DFT results

Calculations on aluminum diboride (P6/mmm, hexagonal) (+1% uniaxial strain along [0001], other dimensions held) with PBEsol yield an electronic density of states near the Fermi level (within about 0.2 eV) of 0.127 states/eV per atom, an E(ε) − E(0) of 1.175 meV/atom and a uniaxial stress (+ tensile, − compressive) of 3.947 GPa. Calculations on Cs3GaF6 (cesium gallium fluoride) (P-1, triclinic) with HSE06+BSE yield a binding energy of the lowest zero-momentum exciton of 1.719 eV, a lowest bright exciton energy of 7.120 eV and a refractive index n at 589 nm with electron-hole interaction of 1.574. Calculations on intermetallic CoCuSn2 (P-3m1, trigonal) with PET-OMat-S (machine-learned potential) yield a cell volume per atom of 18.1 Å³ per atom. With HSE06, we obtain for ordered Sn0.5Ge0.5O2 (P2/c, monoclinic) a theoretical lowest direct bandgap of 3.556 eV. With LDA, we obtain for PbLa2SnO6 (R3) a cell volume per atom of 15.5 Å³ per atom. Calculations on ordered CaOBr0.75Cl0.25 (Cm, monoclinic) with r2SCAN+D3(BJ) (remark: doubtful) yield an electron effective mass m* of 1.34 mₑ. With r2SCAN+D3(BJ), we obtain for Mg8SeSTe6 (Pm) (-2% uniaxial strain along [010]) a cell volume per atom of 30.4 Å³ per atom. With PBEsol, we obtain for MgInGa4S8 (magnesium indium gallium sulfide) (F-43m, cubic) an electronic density of states near the Fermi level (within about 0.4 eV) of 0.182 states/eV per atom. Calculations on intermetallic YLa2Ga3 (P4/mmm, tetragonal) with HSE06 yield a lowest ω_opt(Γ) (< 0 if imaginary) of 69.40 cm⁻¹. With LDA, we obtain for K3BO3 (P6_3/m, hexagonal) (remark: doubtful) a harmonic mean of the directional hole effective masses of 8.020 mₑ. With LDA, we obtain for SnZn4Se5 (tin zinc selenide) (Imm2, orthorhombic) (remark: doubtful: it includes the strain energy of another functional's geometry) an E_f of -0.51 eV atom⁻¹. With BEEF-vdW, we obtain for MgCd5S6 (magnesium cadmium sulfide) (Cm, monoclinic) a cell volume per atom of 26.0 Å³ per atom. Calculations on calcium molybdate (P2_1/c, monoclinic) with HSE06 (remark: without LO-TO splitting) yield a maximum zone-center phonon frequency (no LO-TO splitting) of 1001 cm⁻¹. When CaMoO4 (I41/a) is measured, the highest zone-centre phonon is 879 cm⁻¹ (spontaneous Raman). Calculations on Y2SiS (R-3m, rhombohedral) with r²SCAN yield an incompressibility of 74 GPa. Calculations on LaTiSi (lanthanum titanium silicide) (P4/nmm, tetragonal) with PET-OMAD-S (machine-learned potential) (remark: without LO-TO splitting) yield a maximum zone-center phonon frequency (no LO-TO splitting) of 298 cm⁻¹. With HSE06, we obtain for In4AlAs5 (I-4m2) (on the lattice of In4AlP5) a theoretical band gap of 1.40 eV.